First-principles data

We ran r2SCAN+D3(BJ) on orthorhombic ordered Zr1.5Ti1.5Te2 (space group Amm2) (+2% uniaxial strain along [100]) and found that its average volume per atom is 23.9 Å³ per atom.
When orthorhombic Fr1 O2 Pt1 (space group Cmcm) is calculated with r2SCAN meta-GGA, the average volume per atom is 26.1 Å³ per atom.
When trigonal Ga1 In5 N6 (space group P3m1) is calculated with r2SCAN meta-GGA, the average volume per atom is 14.9 Å³ per atom.
We ran HSE06 hybrid DFT on hexagonal vanadium monoselenide (space group P-6m2) and found that its average volume per atom is 14.8 Å³ per atom. Measurements on VSe (P63/mmc) find a volume of 16.59 Å³/atom (diffraction).
When rhombohedral Cu1 Ge2 In1 O6 (space group R3) is calculated with r2SCAN meta-GGA, the average volume per atom is 10.1 Å³ per atom.
We ran r2SCAN meta-GGA on Ba3SrHf2S8 (space group C2) and found that its average volume per atom is 30.4 Å³ per atom.
We ran WC on tetragonal Ag1 I4 Tl1 (space group I-4) (at 3 GPa) and found that its average volume per atom is 33.5 Å³ per atom.
When rhombohedral Ca2 Co1 Pt3 (space group R-3m) is calculated with PET-OMat-S (machine-learned potential) (remark: not the ground state), the average volume per atom is 18.0 Å³ per atom.
When monoclinic strontium metavanadate (space group C2/m) is calculated with r2SCAN+D3(BJ)-ATM, the average volume per atom is 12.9 Å³ per atom. Experimentally, SrV2O6 (Pnma) has a volume of 12.49 Å³/atom (diffraction).
When rhombohedral Li1 Na1 Nb2 O6 (space group R3) is calculated with PET-OMat-S (machine-learned potential), the average volume per atom is 12.6 Å³ per atom.
When trigonal Mo2 N4 Ta1 W1 (space group P-3m1) (at 12 GPa) is calculated with DFT (PBEsol), the average volume per atom is 9.7 Å³ per atom.
When trigonal ordered HgSe0.125Te0.875 (space group P3m1) is calculated with r2SCAN+rVV10, the average volume per atom is 34.1 Å³ per atom.